formula; symmetry; case; method; mean atomic volume [Å³ per atom]; experimental value
Cd3 S1 Se1 Te1; P3m1; -; SevenNet-0 (machine-learned potential); 24.5; -
Ga1 In2 N5 Sc2; R3m; (0001) biaxial strain, ε = +0.5%; MACE-MPA-0 (machine-learned potential); 11.8; -
ZrTiSi2; Pmn21; at 2.5 GPa; PET-OMat-S (machine-learned potential); 16.1; -
fluorite-type CoSi2; Fm-3m; (001) biaxial strain, ε = +2%; DFT-PBEsol; 12.8; unstrained CoSi2 (Fm-3m): volume = 12.87 Å³/atom (diffraction)